HfAuN (1 0 0) (#139), 3.9 Å slab by HSE06 => calculated smallest direct gap 1.229 eV
V4Ni2P3 (Amm2), (010) surface, 20.9 Å film by PBEsol => density of states within about 0.2 eV of the Fermi level 0.838 states/eV per atom
MgHg2Te3 (0 1 0) (#44), 6.9 Å slab by HSE06 => mean distance to the nearest neighbour 2.779 Å, distance between the film's outermost nuclei 4.902 Å, shortest distance between two atoms 2.761 Å
K6Fe2O5 (Cm), H substituting for O (site 2 of 3), 1 in 10 by r2SCAN0 => calculated widest gap near the Fermi level 2.419 eV, calculated gap between filled and empty levels 2.419 eV, net spin moment of the cell 1 μB, largest spin moment on one atom 3.523 μB
4Ha-tantalum diselenide by optB88-vdW => density of states within about 0.4 eV of the Fermi level 0.660 states/eV per atom
TaPd3 (#11) by r2SCAN => energy of formation -0.48 eV per atom [observed: TaPd3 (I4/mmm): formation enthalpy -144.4 kJ/mol (direct synthesis calorimetry at 1473 K)]
LiZnBO3 (#2), neutral oxygen vacancy (VO) (site 5 of 6), 48-site supercell by HSE06 => calculated widest gap near the Fermi level 4.333 eV, calculated gap between filled and empty levels 4.333 eV
ordered BaMg0.5Zn1.5Si2 (#115) by PET-OMAD-S (machine-learned potential) => energy of formation -0.31 eV per atom
HfVGe (P4/nmm), (001) surface, 14.4 Å film by LDA => calculated band gap 0.00 eV
CuTiGe (P63mc) by PBEsol (remark: without LO-TO splitting) => top optical phonon 280 cm⁻¹
Ru2Co2PtAl5 (#99), neutral aluminum vacancy (VAl) (site 1 of 5), 40-site supercell by r2SCAN+rVV10 (remark: doubtful) => net spin moment of the cell 1.582 μB
Sc3GeN (P4/mbm), (100) surface, 12.2 Å film by PBEsol => surface energy 1.54 J/m²
CaNbBi2O8 (0 1 0) (#65), 10.7 Å slab by HSE06 (remark: doubtful: it includes the strain energy of another functional's geometry) => surface energy 0.49 J/m²
orthorhombic lanthanum titanium trioxide (#62), fluorine substituting for oxygen (FO) (5-fold site), 8.33% F doping by LDA => density of states within about 0.4 eV of the Fermi level 0.521 states/eV per atom
In2AlSb3 (#59) by SOGGA => energy of formation 0.01 eV per atom
Tb2Ni2Sn (P4/mbm) by MACE-MPA-0 (machine-learned potential) => volume 20.2 Å³ per atom